a (110)-oriented ScHfIrCu surface (F-43m, cubic) (4.5 Å film) was studied in vdW-DF3-opt2, where its density of electronic states g(E) within roughly 0.2 eV on either side of the Fermi level equals 0.964 states/eV per atom.

a (001)-oriented AgCu surface (P2_1/m, monoclinic) (6.0 Å film) was studied in DFT (r2SCAN), where its specific surface energy equals 1.2 J/m2.

The (100) surface of FrAuSe (Cmcm) (10.9 Å film) was studied in hybrid DFT (HSE06), where its calculated E_g (direct) equals 2.275 eV.

A thin film exposing the (100) face of copper niobate (about 11 Å thick (on the ordered crystal's own axes)) was studied in HISS (remark: not the ground state), where its largest atomic spin magnetic moment equals 0.792 Bohr magnetons.

Within DD-RSH-CAM+SOC, Hf substituting for Ca in CaGe2O5 (P-1) (1 in 4) is found to have a calculated widest band gap in the vicinity of the Fermi level of 4.332 eV and a calculated energy gap between occupied and unoccupied states of 4.332 eV.

copper germanium selenide (Cc, monoclinic) was studied in r2SCAN+D3(BJ)-ATM, where its heat of formation equals -0.3 eV/atom. As measured, it has a formation enthalpy of -173.9 kJ/mol (powder, 298 K, EMF with a solid Cu+ electrolyte).

Within DFT-LDA, In2Al3P4Sb (R3m) is found to have a calculated E_g (direct) of 0.525 eV.

A freestanding sheet of rhenium ditelluride (P-1, triclinic) (2 layers) was studied in HSE06+D3, where its calculated E_g (direct) equals 1.423 eV and its directional harmonic mean hole mass ⟨1/m_h*⟩⁻¹ equals 1.036 m0.

Within GW (G0W0 from PBEsol), CsHgBrI2 (P2_1/m, monoclinic) is found to have a calculated E_g (direct) of 3.916 eV.

Within r2SCAN+D3(BJ), a Sb_Se center (next to 3 Zr) in Hf2ZrSe2Te4 (P3m1, trigonal) (1 in 8) is found to have a ΔE_sub of 2.3 eV.

Within MACE-MPA-0 (machine-learned potential), a neutral S_Te center (site 2 of 3) in Zn6SSe2Te3 (Cm, monoclinic) (24-atom cell, from the pure elements) is found to have an energy of formation of -0.5 eV.

Within DFT (r2SCAN), MgScTi4Ni6 (I4/mmm, tetragonal) is found to have a volume of 14 A^3/atom.

Pd substituting for Ru in CaRu2Ga3 (Cmcm) (1 in 8) was studied in DFT (r2SCAN), where its density of electronic states g(E) within roughly 0.4 eV on either side of the Fermi level equals 0.508 states/eV per atom.

Within WC, the (010) surface of Sr2HfBiO6 (P21/c) (6.0 Å film) (remark: doubtful: a missing or small moment may come from starting with too little spin, or none) is found to have a calculated band-gap energy of 0.0 eV.

The (110) surface of PdAuIn2 (Fm-3m) (11.7 Å film) was studied in DFT (PBEsol), where its work function equals 4.5 eV.

Within r2SCAN+rVV10, a Ba_La center in K2AcLaS4 (P2/m, monoclinic) (1 in 4) (remark: doubtful: the moment doesn't fit the electron count, so bands are partly filled on this k-mesh) is found to have a net spin magnetic moment per cell of 0.734 Bohr magnetons and a largest atomic spin magnetic moment of 0.096 Bohr magnetons.

Within DFT (r2SCAN), a Mo_Si center (site 1 of 3) in 6H-silicon carbide (P6_3mc, hexagonal) (4.17% Mo) is found to have a net spin magnetic moment per cell of 2 Bohr magnetons.

A Zr_Au center in gold (1 in 27) was studied in DFT (r2SCAN) (remark: doubtful), where its ΔE_sub equals -1.5 eV.

Within DFT (r2SCAN), a neutral V_Ti center (site 2 of 3) in Ti5O (C2/c, monoclinic) (36-atom cell) is found to have an average outward relaxation of the first-neighbor shell around the defect of 0.075 angstrom and a maximum change in position of a host atom of 0.077 angstrom.

Mg4Pd5Au4 (C2/m, monoclinic) was studied in DFT (r2SCAN), where its heat of formation equals -0.5 eV/atom.

Within r2SCAN+rVV10, a Li_Sc center in wolframite-type scandium niobate (P2/c, monoclinic) (1 in 8) is found to have a net spin magnetic moment per cell of 2 Bohr magnetons and a largest atomic spin magnetic moment of 0.652 Bohr magnetons.

Mg3ZnIn2 (P4/mmm, tetragonal) was studied in DFT (PBEsol), where its bulk modulus B equals 48 GPa.

a (001)-oriented HfTi2Sb surface (Cmcm, orthorhombic) (5.9 Å film) was studied in DFT (PBEsol), where its work function equals 3.9 eV.

Mg2ZrO4 (C2/m, monoclinic) was studied in rigid-ion Morse (force field), where its G_VRH equals 41.29 GPa, its E_VRH equals 96.89 GPa, its ν (Hill average) equals 0.173, its polycrystalline longitudinal sound velocity equals 5.228 km/s, its S-wave velocity of the polycrystalline material equals 3.286 km/s and its Debye temperature derived from elastic moduli equals 462.3 K.

A neutral Pt_La center in La3Pt2In3 (P-62m, hexagonal) (24-atom cell) was studied in hybrid DFT (HSE06), where its density of electronic states g(E) within roughly 0.4 eV on either side of the Fermi level equals 0.540 states/eV per atom.

a (110)-oriented HgGeSb2 surface (I-42d, tetragonal) (4.5 Å film) was studied in DFT-LDA, where its ionization potential equals 4.8 eV.

Within PET-OMAD-S (machine-learned potential), a (010)-oriented WMoGe4 surface (Cmmm, orthorhombic) (8.2 Å film) is found to have a specific surface energy of 1.6 J/m2.

Within DFT (PBEsol), a (0001)-oriented YbAl2Ge2 surface (P-3m1, trigonal) (13.5 Å film) (remark: doubtful) is found to have a density of electronic states g(E) within roughly 0.2 eV on either side of the Fermi level of 1.508 states/eV per atom.

An O_N center (site 2 of 2) in B5N4P (Imm2, orthorhombic) (1 in 20) was studied in DFT (r2SCAN), where its unit cell dimension a equals 2.708 angstrom, its unit cell dimension b equals 13.64 angstrom, its c-axis length equals 3.792 angstrom, its average of the 4 shortest interatomic distances from the doping site equals 1.755 angstrom and its relative change in volume per atom equals 0.728 %.

Within DFT (r2SCAN), a neutral Te_Ga center in In2GaTe3 (P-3m1, trigonal) (24-atom cell) (remark: doubtful) is found to have a density of electronic states g(E) within roughly 0.4 eV on either side of the Fermi level of 0.427 states/eV per atom.

Within BEEF-vdW, a Bi_Te center (site 5 of 6) in HfMo3Se2Te6 (P3m1, trigonal) (1 in 24) is found to have a density of electronic states g(E) within roughly 0.4 eV on either side of the Fermi level of 0.349 states/eV per atom.

Hf3TiCr2Si4 (Amm2, orthorhombic) was studied in optB86b-vdW, where its density of electronic states g(E) within roughly 0.4 eV on either side of the Fermi level equals 0.561 states/eV per atom.